Simulation summary

| Compound | Symmetry | System | Theory | Remark | Computed bandgap [eV] | observed |
|---|---|---|---|---|---|---|
| corundum-type Mg4Nb2O9 | - | - | HSEsol | - | 5.4 | - |
| BaV2O6·H2O | P212121 | - | r²SCAN0 | - | 6.0 | - |
| orthorhombic europic fluoride | - | - | r²SCANh | - | 3.2 | - |
| half-Heusler HoNiSb | - | - | HSE06, corrected for spin-orbit coupling | 4f levels left out | 0.4 | band gap = 0.15 eV (thermal activation gap) |
| monoclinic Bi3O4Cl | #15 | - | DFT (PBEsol) | - | 2.2 | band gap = 3.16 eV (powder, optical absorption edge) |
| monoclinic LuCd4O(BO3)3 | #8 | - | AM05 | - | 2.1 | - |
| cubic zirconium tungstate | #198 | single point on the r2SCAN geometry | GLLB-SC | - | 6.3 | optical gap = 4.0 eV (at an unstated temperature) |
| InSb2Se4Br | C2/m | on the r2SCAN+rVV10 structure | r²SCAN0 | - | 2.3 | band gap = 1.35 eV (UV-vis diffuse reflectance) |
| CdCl2-type NiI2 | R-3m | - | r²SCAN, corrected for spin-orbit coupling | - | 0.9 | band gap = 1.58 eV (7 K, photocurrent spectroscopy) |
| tetragonal LaCuOS (lanthanum copper oxysulfide) | #129 | - | r²SCANh | - | 2.7 | band gap = 3.14 eV (tetragonal layered LaCuOS-type, powder, optical absorption edge) |
| orthorhombic Ga2SnGeS6 | #43 | - | OFR2 | - | 1.3 | - |
| MgAl2O4 spinel | Fd-3m | - | hybrid DFT (HSE06) | - | 7.2 | - |
| α-diiron trioxide | - | - | hybrid DFT (HSE06) | - | 3.4 | optical gap = 2.15 eV (roughly, at room temperature, from the reflectance spectrum, on a powder) |
| CdI2-type magnesium diiodide | - | - | r²SCANh | - | 4.8 | - |
| orthorhombic PbBiO2Cl | #63 | single point on the r2SCAN geometry | G0W0 from r²SCAN | - | 3.5 | optical gap = 2.45 eV (at an unstated temperature, by diffuse reflectance, on a powder) |
| Na2Te | Fm-3m | on the r2SCAN+rVV10 structure | B3LYP | - | 3.4 | - |
| sulvanite-type copper niobium sulfide | - | - | vdW-DF-cx | - | 1.6 | - |
| GaSb (gallium(III) antimonide) | - | - | r²SCANh | - | 0.9 | band gap = 0.72 eV (cubic, 300 K) |
| orthorhombic Be4Si2O7(OH)2 | #36 | - | B3LYP | - | 7.9 | - |
| double perovskite cesium sodium iron chloride | - | geometry from r2SCAN+U with rVV10 dispersion | hybrid DFT (HSE06) | - | 3.1 | optical gap = 2.1 eV (roughly, at room temperature, by optical absorption and photoluminescence, on a single crystal) |
| rhombohedral AgTaO3 (silver tantalate) | #161 | - | BLYP | - | 2.2 | - |
| orthorhombic Cs2CuNbSe4 | #70 | - | B3LYP | - | 3.0 | - |
| delta-caesium lead triiodide | #62 | - | SCAN | - | 2.7 | - |
| trigonal SrCd2Sb2 | #164 | geometry from r2SCAN plus rVV10 nonlocal correlation | G0W0 from r²SCAN, plus r²SCAN's shift by spin-orbit coupling | - | 0.5 | - |